Simulation summary

With r2SCAN+rVV10, we obtain for the Co-Ir compound CoIr3 (Pm-3m, no. 221) (+1.2% biaxial strain in the (001) plane) a mean atomic volume of 13.5 Å³ per atom.

Calculations on MnBi2O6 (manganese bismuth oxide) (P-31m, no. 162) with DFT (r2SCAN) (remark: not the ground state) yield a mean atomic volume of 12.5 Å³ per atom.

With MACE-MPA-0 (machine-learned potential), we obtain for Nb2S5 (niobium sulfide) (Pnma, no. 62) (remark: without LO-TO splitting) a highest-frequency Γ mode without LO–TO splitting of 424 1/cm.

With DFT (PBEsol), we obtain for BCsF2H2 (P-4m2, no. 115) (Pmm2 order with 67% unlike pairs) a static dielectric constant ε_0 of 5.4.

Calculations on C2H6Mg (P21/c, no. 14) with rVV10 yield a direction-averaged hole mass m_h (harmonic mean) of 1.950 m_0.

Calculations on Ti5WRu4 (P4/mmm) with PET-OMat-S (machine-learned potential) yield a Voigt–Reuss–Hill shear modulus of 94.04 GPa, a Young's modulus E in the Hill approximation of 244.5 GPa, a C11 of 357.9 GPa, a C12 of 130.1 GPa, a C13 of 124.2 GPa and a C33 of 360.2 GPa.

With WC, we obtain for fluorite-type NiSi2 (-0.75% biaxial strain in the (001) plane) (remark: without LO-TO splitting) a highest-frequency Γ mode without LO–TO splitting of 342 1/cm.

Calculations on NaSr2Fe2N3 (C2/c) (-4.5% uniaxial strain along [100]) with DFT (r2SCAN) yield a total magnetic moment per atom of 0.00 μ_B/atom.

With DFT-LDA, we obtain for TiCo4Pt (F-43m) an enthalpy of formation of -0.30 eV atom⁻¹.

Calculations on IrNi2Si4 (iridium nickel silicide) (R-3m, no. 166) with DFT (r2SCAN) yield a D_calc of 7.426 g/cc, a nearest-neighbor distance averaged over all atoms of 2.349 angstrom, an a of 3.631 angstrom, a c of 24.79 angstrom and an average Ir-site bond length (8 nearest neighbors) of 2.487 angstrom.

With DFT (r2SCAN), we obtain for ScPd6Ge2 (scandium palladium germanide) (P-62m, no. 189) (on the lattice of ScPd6Sn2) a D(E) averaged from about 0.2 eV below to about 0.2 eV above E_F of 0.309 states/eV per atom, a Voigt–Reuss–Hill shear modulus of 16.87 GPa, a Young's modulus E in the Hill approximation of 47.73 GPa, a C11 of 127.4 GPa, a C12 of 113.6 GPa and a C13 of 72.27 GPa.

With DFT (PBEsol), we obtain for LiSc2BiO6 (R3) (-0.75% biaxial strain in the (0001) plane) a mean atomic volume of 11.8 Å³ per atom.

With r2SCAN+rVV10, we obtain for CH8N4O4S (P-1, no. 2) (remark: doubtful) a direction-averaged hole mass m_h (harmonic mean) of 4.533 m_0.

Calculations on MoCo2NiSi5 (molybdenum cobalt nickel silicide) (Cm, no. 8) with MACE-MPA-0 (machine-learned potential) yield an enthalpy of formation of -0.34 eV atom⁻¹.

Calculations on WNi (Pmma) with DFT (PBEsol) yield an enthalpy of formation of 0.01 eV atom⁻¹.

With PET-MAD-S 1.6 (machine-learned potential), we obtain for the Ca-Ga-Al compound Ca3Ga4Al2 (C2/m, no. 12) (remark: without LO-TO splitting) a highest-frequency Γ mode without LO–TO splitting of 310 1/cm.

With r2SCAN+rVV10, we obtain for the Fe-Rh-Pt-Au compound FeRhPtAu5 (Pmm2, no. 25) a calculated bandgap of 0.00 eV.

With DFT (PBEsol), we obtain for KUCuS3 (potassium uranium copper sulfide) (Cmcm, no. 63) (+1.5% uniaxial strain along [001]) a mean atomic volume of 22.9 Å³ per atom. Experimentally, unstrained KUCuS3 (Cmcm) has a volume of 23.66 Å³/atom (293 K, diffraction).

Calculations on C5H5BrClN (Pca21, no. 29) with HISS (remark: doubtful) yield a direction-averaged hole mass m_h (harmonic mean) of 3.932 m_0.

Calculations on Hf2ZrV3N6 (hafnium zirconium vanadium nitride) (P-62m, no. 189) with PET-OMat-S (machine-learned potential) yield an enthalpy of formation of -1.22 eV atom⁻¹.

Calculations on the Cu-Nb-Mo compound CuNbMo14 (Cmmm, no. 65) (at 8 GPa) with HLE17 yield a D(E) averaged from about 0.4 eV below to about 0.4 eV above E_F of 0.774 states/eV per atom.

Calculations on In3Ga2AlP6 (indium gallium aluminum phosphide) (Pm, no. 6) with DFT (r2SCAN) yield an enthalpy of formation of -0.46 eV atom⁻¹.

With DFT (PBEsol), we obtain for Al2Se3 (aluminum selenide) (Imm2, no. 44) (remark: doubtful) an effective mass of electrons of 0.35 m_0.

Calculations on SnCd2HgS4 (I-42m) with rMS-RPBEl yield an absorption edge at α = 10 μm⁻¹ of 1.659 eV, a reflectance at 589 nm of 14.98 %, a 589 nm refractive index of 2.063, an optical extinction coefficient at a wavelength of 589 nm of 0.569, a 193 nm refractive index of 1.882 and an optical extinction coefficient at a wavelength of 193 nm of 1.720.

With hybrid DFT (HSE06), we obtain for Na2SbScTe4 (P2/m, no. 10) a calculated lowest direct band-gap energy E_dir of 1.583 eV and a direction-averaged hole mass m_h (harmonic mean) of 0.268 m_0.

Calculations on the Fe-Co-Pt-Ni compound Fe4Co4PtNi (Amm2, no. 38) (-1.5% uniaxial strain along [001]) with DFT (PBEsol) yield a D(E) averaged from about 0.2 eV below to about 0.2 eV above E_F of 1.120 states/eV per atom, a spin polarization P close to the Fermi level of -35.40 %, a largest local magnetic moment (spin contribution) of 2.614 Bohr magnetons, an energy relative to the unstrained structure of 1.342 meV per atom and a uniaxial stress (tension positive) of -2.094 GPa.

Calculations on GePb2S4 (P21/m, no. 11) with MACE-MPA-0 (machine-learned potential) yield a mean atomic volume of 26.2 Å³ per atom. Experimentally, GePb2S4 (P21/c) has a volume of 25.22 Å³/atom (diffraction).

With DFT-LDA, we obtain for Sc6MnZnN2 (scandium manganese zinc nitride) (R32, no. 155) a total magnetic moment per atom of 0.36 μ_B/atom.

With evGW0@r2SCAN, we obtain for Cs2GeS4SnSr (Cm, no. 8) a calculated bandgap of 2.04 eV.

Calculations on Hg3S5Se3Zn5 (P3m1, no. 156) (+1% biaxial strain in the (0001) plane, other dimensions held) with Stillinger-Weber (force field) yield an energy relative to the unstrained structure of 2.357 meV per atom and a direction-averaged in-plane stress σ_ip (positive for tension) of 1.636 GPa.

With DFT (r2SCAN), we obtain for Mg2SnSiN4 (I-42m) a calculated lowest direct band-gap energy E_dir of 2.375 eV.

Calculations on YSO (Cm) with DFT (r2SCAN) yield a direction-averaged hole mass m_h (harmonic mean) of 1.296 m_0.